vdW-DF2 gives Al2GaP3 (Imm2, #44) an enthalpy of formation of -0.74 eV per atom.
DFT-PBE gives MnNiAg2 (P4/mmm) a volume per atom of 15.4 Å3/atom.
DFT (r2SCAN) predicts that HfWMo2N4 (C2/m, #12) (+1% equibiaxial strain in (001)) has a lattice constant a of 12.60 Å, a unit-cell parameter b of 2.952 Å, a c-axis lattice parameter of 4.991 Å, a calculated density of 11.92 g/cm3, a ⟨dNN⟩ of 2.195 Å and a shortest W–neighbor distance in the first coordination shell of 2.206 Å.
PET-OMat-S (machine-learned potential) predicts that antifluorite Na2S (Fm-3m, #225) (+0.8% equibiaxial strain in (001)) has a frequency of the lowest Γ-point optical mode (negative values denote imaginary frequencies) of 176.2 cm^-1.
DFT (LDA) gives ordered InGa0.5Al0.5O3 (R3, #146) a hole conductivity effective mass (directional harmonic mean) of 1.688 m_0.
DFT (LDA) predicts that HfNb3Si4 (Pm, #6) (uniaxial [100] strain of +2.4%, laterally clamped) has a theoretical band gap Eg of 0.00 eV.
RPBE gives LiIn3As2Se2 (P-4m2, #115) a hole conductivity effective mass (directional harmonic mean) of 0.172 m_0.
PET-OMat-S (machine-learned potential) gives Zr2Ti3N5 (R-3m) (+2% uniaxial strain along [1-100]) an energy relative to the unstrained structure of 4.166 meV atom⁻¹ and a uniaxial stress (tension positive) of 6.280 GPa.
DFT-PBE predicts that goethite (HFeO2) (Pnma, #62) (+1.5% equibiaxial strain in (001)) (remark: not the ground state) has a volume per atom of 8.9 Å3/atom. In experiments on unstrained HFeO2 (Pnma), the volume is 8.63 Å³/atom (273 K, diffraction).
PET-MAD-S 1.6+D3(BJ) (machine-learned potential) gives InGaAlAs3 (Pmm2) (+0.75% uniaxial strain along [001]) a volume per atom of 24.3 Å3/atom.
DFT-PBEsol gives PbZn4SeTe4 (R3m) a theoretical smallest valence-to-conduction band gap at the same k-point of 0.621 eV.
DFT (LDA) predicts that In4Sb3P (P-43m) has a bulk modulus B of 51 GPa.
hybrid DFT (HSE06) gives a sheet of ZrS2 a VBM depth below vacuum of 6.94 eV.
PET-OMat-S (machine-learned potential) predicts that Nb2CSi (Pmmn, #59) has a volume per atom of 14.4 Å3/atom.
DFT (r2SCAN) predicts that L12 La3In has a C44 of 22.11 GPa, a Poisson's ratio (Voigt–Reuss–Hill average) of 0.299, an isotropic aggregate VP of 3.098 km s⁻¹, a transverse wave speed cT in a polycrystalline solid of 1.658 km s⁻¹ and a Debye characteristic temperature from elastic data of 172.4 K.
DFT-PBEsol gives GeSi5 (P2/m, #10) (at 1 GPa) a hole conductivity effective mass (directional harmonic mean) of 0.204 m_0.
PBE+D3(BJ) predicts that ordered GaTe0.5Se0.5 (P-6m2, #187) has a bulk modulus B of 29 GPa.
EAM (force field) predicts that α2-Ti3Al has a volume per atom of 17.2 Å3/atom. Experiment gives it a volume of 16.72 Å³/atom (300 K, diffraction).
MACE-MPA-0 (machine-learned potential) gives ordered In0.5Ga0.5AlO3 (Cm, #8) (+0.5% equibiaxial strain in (001)) an energy relative to the unstrained structure of 0.400 meV atom⁻¹ and a half-trace of the in-plane stress tensor (compression negative) of 1.155 GPa.
MACE-MPA-0 (machine-learned potential) gives KYCoO3 (Imm2) (remark: without LO-TO splitting) an ω_max(Γ) of 497 cm^-1.
HSE06@PBE predicts that ordered Cd0.5Zn0.5S (P3m1, #156) (fixed CdZnSe2 cell) has a theoretical band gap Eg of 2.02 eV.
DFT-PBEsol gives δ-MoN (P6_3mc, #186) (-2% equibiaxial strain in (0001)) a lattice constant a of 5.566 Å, a c-axis lattice parameter of 5.687 Å, a calculated density of 9.573 g/cm3, a ⟨dNN⟩ of 2.122 Å, a shortest Mo–neighbor distance in the first coordination shell of 2.109 Å and a distance from Mo to its farthest first-shell neighbor of 2.184 Å. Experimentally, unstrained MoN (hexagonal) has a density of 9.18 g/cm³ (theoretical density). Experimentally, unstrained MoN (hexagonal, N superlattice, P63mc) has a = 5.725, c = 5.608 Å.
DFT-PBEsol predicts that WHf4C5 (R-3m, #166) has a volume per atom of 11.7 Å3/atom.
GLLB-SC predicts that BaFCl (P4/nmm, #129) (fixed PbFCl cell) (remark: doubtful) has a hole conductivity effective mass (directional harmonic mean) of 1.410 m_0.
SevenNet-l3i5 (machine-learned potential) predicts that TaNbO5 (P2/m, #10) (-0.75% uniaxial strain parallel to [010]) has an energy relative to the unstrained structure of 0.337 meV atom⁻¹ and a uniaxial stress (tension positive) of -0.746 GPa.
SevenNet-l3i5 (machine-learned potential) gives Cr3Fe3Sn2 (Amm2, #38) a volume per atom of 13.7 Å3/atom.
rev-vdW-DF2 gives Cd2Bi2Te5 (P-3m1) (on the lattice of Pb2Bi2Te5) a ⟨dNN⟩ of 2.976 Å and an average distance from the Cd site to its 3 nearest neighbors of 2.757 Å.
PBE+D3(BJ) predicts that AuInI4 (P-3m1, #164) has a D(E) averaged from about 0.4 eV below to about 0.4 eV above EF of 0.810 states/eV per atom.
PBE+U gives Cd6MnO8 (Fm-3m, #225) a magnetic moment of 0.20 μB/atom.
DFT (LDA) gives ordered CdSe0.5Te0.5 (P-4m2, #115) a volume per atom of 30.2 Å3/atom.
DFT-PBE predicts that Pt3NiGeSi3 (Pm, #6) (-1.6% equibiaxial strain in (001)) has a lattice constant a of 5.456 Å, a unit-cell parameter b of 3.534 Å, a c-axis lattice parameter of 6.148 Å, a calculated density of 11.22 g/cm3, a ⟨dNN⟩ of 2.392 Å and a shortest Pt–neighbor distance in the first coordination shell of 2.356 Å.
DFT (r2SCAN) predicts that ThGa2C (R-3m, #166) has a frequency of the lowest Γ-point optical mode (negative values denote imaginary frequencies) of -254.5 cm^-1.